Computed values

| Formula | Symmetry | System | Method | Remark | Result | experiment |
|---|---|---|---|---|---|---|
| CsYZnTe3 | Cmcm, orthorhombic | - | r2SCAN+rVV10 | - | density 5.21 g/cm³; energy above competing phases -20 meV/atom; cohesive energy 3.70 eV/atom | density 5.229 g/cm³ (orthorhombic, 153 K, X-ray density) |
| KNa2P | Pmmn, orthorhombic | - | r2SCAN+rVV10 | - | volume 27.3 Å³/atom | - |
| Sc2CoZn | Fm-3m | double counting: fixed, bands: r2scan, kelvin: 600 | r2SCAN+DMFT at 600 K with a fixed double counting, paramagnetic, with an assumed rate for phonons | with mostly assumed scattering | resistivity at 600 K by DMFT 38 μΩ cm; Seebeck coefficient at 600 K by DMFT -8 μV/K | - |
| Hf3CSb | Cmcm | - | linear response in r2SCAN | - | electron-phonon coupling λ 0.40 | - |
| YbPSe3 | R-3, rhombohedral | - | r2SCAN+rVV10 | - | bulk modulus 25 GPa | - |
| Sb2Te3 | R-3m, rhombohedral | - | HSE06+D3 | - | calculated band gap 0.20 eV | band gap 0.3 eV (rhombohedral) |
| TiBi2H | R3m, rhombohedral | - | r2SCAN | - | density 9.16 g/cm³; energy above competing phases 82 meV/atom; cohesive energy 3.08 eV/atom; states at Fermi level 0.46 per eV per atom | - |
| Ba6Pt2Zn | P-31m | - | r2SCAN | - | largest atomic moment 0.08 μB; magnetisation 0.00 T; size of the spin polarisation at Fermi level 3 %; lead of parallel spins over the best other order 8 meV per magnetic atom | - |
| MgCdSe2 | Pmn21, orthorhombic | temperature: 300, mass of: Cd, mass: 65.4 | Boltzmann equation in r2SCAN+rVV10, with Cd's mass set to 65.4 | - | share of the lattice thermal conductivity that is tunnelling between modes at 300 K by the Boltzmann equation in r2SCAN, with one element's mass changed 1.00 %; share of the heat-carrying phonons' scattering that is by four-phonon collisions at 300 K by the Boltzmann equation in r2SCAN, with one element's mass changed 20.0 %; free path beyond which half of the heat is carried at 300 K by the Boltzmann equation in r2SCAN, with one element's mass changed 108.8 nm; lattice thermal conductivity along a at 300 K by the Boltzmann equation in r2SCAN, with one element's mass changed 7.54 W/(m K); lattice thermal conductivity along b at 300 K by the Boltzmann equation in r2SCAN, with one element's mass changed 6.16 W/(m K); lattice thermal conductivity along c at 300 K by the Boltzmann equation in r2SCAN, with one element's mass changed 6.80 W/(m K) | - |
| TlIn3Se4 | I422, tetragonal | (110) face | r2SCAN+rVV10 | - | ionization potential 4.50 eV | - |
| La6FeTl2 | C2/m, monoclinic | (20-1) face, treated as non-magnetic | r2SCAN+rVV10 | - | work function 2.93 eV | - |
| trigonal Te | P3121, trigonal | - | strained cells' levels (r2SCAN, without spin-orbit coupling) | - | electrons' deformation potential 1.2 eV | - |
| InGeO3 | P-31m | - | r2SCAN+rVV10 | - | volume 14.5 Å³/atom | - |
| β-Li2SO4 | P21/c | - | DD-r2SCANH | - | excess of the least direct gap over the band gap by DD-r2SCANH 0.03 eV | - |
| CuAu-I GaAlAs2 | - | wavelength: 248 | HSE06 with independent particles, at long wavelengths | - | long-wave refractive index by independent particles on HSE06's bands 2.97; long-wave birefringence by independent particles on HSE06's bands 0.002 | - |
| maricite-type AgMgVO4 | - | - | r2SCAN | - | bulk modulus 107 GPa | - |
| Lu3Ga5O12 | Ia-3d | - | r2SCAN | - | magnetic moment 0.00 μB/atom | - |
| Cu2InAlSe4 | I-4 | - | r2SCAN | - | volume 23.1 Å³/atom | - |
| Sc2NS | P63/mmc, hexagonal | - | r2SCAN | - | formation energy -2.12 eV/atom | - |
| RbSb5S8 | Cm, monoclinic | - | r2SCAN+rVV10 | - | volume 26.8 Å³/atom | - |
| Bi2In2Se5 | P3m1, trigonal | - | r2SCAN+rVV10 | - | shear modulus 17 GPa; Young's modulus 43 GPa | - |
| La2YIr | Pnma, orthorhombic | - | PBEsol | - | magnetic moment 0.00 μB/atom | - |
| Ba2TeO5 | Pnma, orthorhombic | (001) face | r2SCAN+rVV10 | - | ionization potential 4.18 eV | - |
| LaMg4Ag2 | I4/mmm, tetragonal | - | r2SCAN | - | volume 22.1 Å³/atom | - |
| ZrIrSb | F-43m, cubic | - | G0W0 from r2SCAN (with r2SCAN's spin-orbit coupling added) | - | calculated least direct gap by G0W0 with spin-orbit coupling 2.05 eV; calculated excess of the least direct gap over the band gap by G0W0 with spin-orbit coupling 0.30 eV | - |
| NaCl-type ScS | - | - | linear response in r2SCAN | - | electron-phonon coupling λ in r2SCAN 0.89 | electron–phonon coupling constant 0.61 (rocksalt, ceramic, by McMillan's formula, specific heat with McMillan formula) |
| Nb3SiC | Cmcm, orthorhombic | - | linear response in r2SCAN | - | electron-phonon coupling λ 0.46 | - |
| Pr12Ni6Zn | Im-3, cubic | - | r2SCAN, for the best-conducting or the mean polarisation | above a zero of ε1 at 0.43 eV that is too damped to count | energy of the lowest plasmon for the best-conducting or the mean polarisation 11.62 eV | - |
| PrCu4Al | Cmmm, orthorhombic | (131) face | r2SCAN | - | surface energy 1.43 J/m2 | - |
| MgGa | I41/a | - | r2SCAN | - | formation energy -0.17 eV/atom | formation enthalpy -26 kJ/mol, or -0.13474 eV/atom (referred to solid Mg and solid Ga) |
| ZnInAsSe | R3m | - | HSE06 | - | lattice thermal conductivity in its best direction at 300 K by the Boltzmann equation in HSE06 9.76 W/(m K) | - |
| InAl2P3 | Cc, monoclinic | - | a photodiode's simulation (drift-diffusion, with HSE06's gap and AMSET on r2SCAN's bands) | - | photodiode bandwidth 19.43 GHz; bandwidth-efficiency product 19.43 GHz; saturation current density 1693.7 A/cm²; quantum efficiency at 213 nm 100 % | - |